Calculated properties

half-Heusler LiAlSi; PBE0; calculated energy gap 1.13 eV
Zn3Ga2Se6 [R3], +1% uniaxial strain along [0001]; r²SCAN; calculated energy gap 1.71 eV
Zr3Cu4Si2 [No. 189], using the Zr3Cu4Ge2 cell parameters; GGA-PBEsol; calculated energy gap 0.00 eV
ZrF2 (zirconium difluoride) [No. 160]; HSE06+D3; calculated energy gap 2.48 eV
Mg2HgZnTe4 [No. 25]; r²SCAN; calculated energy gap 1.41 eV
LiAgGa2S4 [I-42m], +2.4% biaxial strain in the (001) plane, other dimensions held; evGW0@r2SCAN; calculated energy gap 2.80 eV
In3GaAs4 [No. 38]; r2SCANh; calculated energy gap 0.53 eV [expt.: In3GaAs4 (alloy, F-43m): band gap 0.57 eV (13 K, photoluminescence)]
MgTe (magnesium telluride) [No. 166], under biaxial strain of -0.5% in the (0001) plane; r2SCAN+D3(BJ); calculated energy gap 2.53 eV [expt.: unstrained MgTe (phase not stated): band gap 3.49 eV]
In3Al3P5Bi [Cm]; HSEsol; calculated energy gap 1.10 eV
Be2Ge2P3Sb [No. 5]; r2SCANh; calculated energy gap 1.12 eV
Sc2ZnO4 [No. 160]; RS-DDH; calculated energy gap 5.16 eV
Sn3Se4 [Pbam], on the lattice of Pb3Se4; HISS (remark: doubtful: it relaxed to a cell whose proportions differ from the given one's by over 8%); calculated energy gap 0.55 eV
SrGa2 (strontium digallide) [No. 194]; HSE; calculated energy gap 0.00 eV
SnGeSi6 [No. 111], under biaxial strain of -1.2% in the (001) plane; HSE; calculated energy gap 0.57 eV
Ga2Al3N5 [No. 160]; SG4; calculated energy gap 2.62 eV [expt.: Al0.6Ga0.4N (alloy, wurtzite, P63mc): band gap 4.72 eV (film, 295 K, optical transmission)]
wurtzite magnesium oxide [No. 186]; HSE; calculated energy gap 5.08 eV [expt.: MgO (Fm-3m): band gap 7.8 eV (direct)]